trigonal HfZr2SnC4 (P3m1) by DFT-PBEsol => volume 16 Å³ per atom
BaSbO3 (R-3) by vdW-DF2 => lowest optical phonon at the zone centre (negative if imaginary) 24.06 cm⁻¹
monoclinic yttrium niobate (P2/c) by PET-OMat-S (machine-learned potential) => shear modulus (Hill average) 62.18 GPa, Young's modulus (Hill average) 162.8 GPa, energy relative to the I41/a structure 0.310 meV/atom, Poisson's ratio (Hill average) 0.309, longitudinal speed of sound in a polycrystal 6.461 km/s, transverse speed of sound in a polycrystal 3.396 km/s
tetragonal zirconium germanate (I4_1/amd) by rigid-ion Morse (force field) => shear modulus (Hill average) 73.36 GPa, Young's modulus (Hill average) 199.2 GPa, elastic constant C11 426.8 GPa, elastic constant C12 164.8 GPa, elastic constant C13 132.4 GPa, elastic constant C33 394.1 GPa
tetragonal HfAlC2 (P4/mmm), -2.4% uniaxial strain parallel to [001] by hybrid DFT (HSE06) => computed band gap 0.0 eV
tetragonal TaRuCu2 (I4/mmm) by DFT-PBEsol => bulk modulus 227 GPa
monoclinic CsPdI3 (C2/m) by rSCAN => computed band gap 1.3 eV
Mn3Rh (Pm-3m), +2.25% biaxial strain in the (001) plane, other dimensions held by DFT-PBEsol (remark: doubtful) => net moment 0.4 μB per atom
SrCa2Cd3Se6 (C2) by DFT (r2SCAN) => density 5.335 g/cm³, mean distance to the nearest neighbour 2.835 Å, lattice constant a 7.128 Å, lattice constant b 12.60 Å, lattice constant c 7.154 Å, β of the conventional cell 108.5 °
tetragonal RhPt2Mg3 (P4/mmm) by rVV10 => volume 16 Å³ per atom
orthorhombic Ti2CuAl (Amm2) by DFT (r2SCAN) => density of states within about 0.2 eV of the Fermi level 1.089 states/eV per atom, mean Fermi velocity 2.204 10⁵ m/s, Drude plasma energy (mean over directions) 3.440 eV, resistivity times mean free path, ρλ (mean over directions) 11.92 10⁻¹⁶ Ω m²
orthorhombic Ba2Zn (Amm2) by PET-OMat-S (machine-learned potential) (remark: doubtful: it relaxed to a cell whose proportions differ from the given one's by over 8%) => volume 48 Å³ per atom
hexagonal Nb4AuGaC2 (P-6m2) by vdW-DF3-opt2 => computed band gap 0.0 eV
monoclinic Ba4Mg2Sb3As (Cm) by PET-MAD-S 1.6 (machine-learned potential) => lowest optical phonon at the zone centre (negative if imaginary) 50.26 cm⁻¹
orthorhombic HgGePAs (I2_12_12_1) by DFT (LDA) (remark: doubtful: it includes the strain energy of another functional's geometry) => energy of formation 0.0 eV per atom
2H-tungsten disulfide, +3% uniaxial strain parallel to [11-20] by r²SCAN+D3(BJ) => volume 18 Å³ per atom [experiment: unstrained WS2 (P63/mmc): volume 17.68 Å³/atom (diffraction)]
L12 TaRh3 (Pm-3m), +6.75% shear strain between [110] and [001] by PET-OMat-S (machine-learned potential) => lowest optical phonon at the zone centre (negative if imaginary) 89.56 cm⁻¹
monoclinic KLiSnS2 (C2/m), 1 GPa by hybrid DFT (HSE06) => volume 26 Å³ per atom
tetragonal SnPbTi2O6 (I4mm) by DFT-PBEsol => mean electronic relative permittivity 6.925, lattice thermal conductivity along the c axis at 300 K 2.084 W/(m K), long-wavelength refractive index (mean over directions) 2.632
monoclinic zirconium triselenide (P2_1/m), uniaxially strained by +2% along [010], zero transverse strain by optB86b-vdW => computed smallest direct gap 0.835 eV
tetragonal Pt2NiRu5 (I4/mmm) by DFT-PBEsol => density of states within about 0.2 eV of the Fermi level 1.275 states/eV per atom, shear modulus (Hill average) 166.5 GPa, Young's modulus (Hill average) 424.6 GPa, elastic constant C11 489.5 GPa, elastic constant C12 229.6 GPa, elastic constant C13 234.9 GPa
tetragonal CaRu2GeAs (I4mm) by DFT-PBEsol => density of states within about 0.2 eV of the Fermi level 0.551 states/eV per atom, shear modulus (Hill average) 61.59 GPa, Young's modulus (Hill average) 157.8 GPa, elastic constant C11 219.0 GPa, elastic constant C12 88.50 GPa, elastic constant C13 78.22 GPa
tetragonal ZrAgAl2 (P4/mmm) by PET-OMAD-S (machine-learned potential) => shear modulus (Hill average) 53.17 GPa, Young's modulus (Hill average) 136.5 GPa, elastic constant C11 154.6 GPa, elastic constant C12 79.75 GPa, elastic constant C13 84.19 GPa, elastic constant C33 139.7 GPa
hexagonal MoPdGe (P-62m) by hybrid DFT (HSE06) (remark: doubtful: it includes the strain energy of another functional's geometry) => energy of formation -0.2 eV per atom
tetragonal AgZnSbO4 (I-4) by hybrid DFT (HSE06) => computed band gap 2.3 eV
tetragonal CaAg2GeSi (I4mm) by DFT-PBEsol (remark: without LO-TO splitting) => top optical phonon 374 cm⁻¹
monoclinic NaScSTe (Cc) by DD-r²SCANH => computed band gap 2.8 eV
tetragonal MgCd2Hg2Se5 (I-4m2) by HISS => elastic constant C13 47.55 GPa, elastic constant C33 66.52 GPa, elastic constant C44 25.90 GPa, Poisson's ratio (Hill average) 0.353, longitudinal speed of sound in a polycrystal 3.557 km/s, transverse speed of sound in a polycrystal 1.696 km/s
triclinic ZnTlAlSeTe3 (P1) by AM05 => volume 31 Å³ per atom
orthorhombic Sr2Bi2O7 (Imma) by DFT-PBEsol (remark: doubtful) => mean electronic relative permittivity 5.753, long-wavelength refractive index (mean over directions) 2.398
Cu3Au-type AuAg3 by DFT (r2SCAN) => volume 17 Å³ per atom
tetragonal ZnAl2SnN4 (I-4) by DFT (r2SCAN) => density 5.165 g/cm³, mean distance to the nearest neighbour 1.932 Å, lattice constant a 4.574 Å, lattice constant c 9.038 Å, mean distance from the Al site to its 4 nearest neighbours 1.890 Å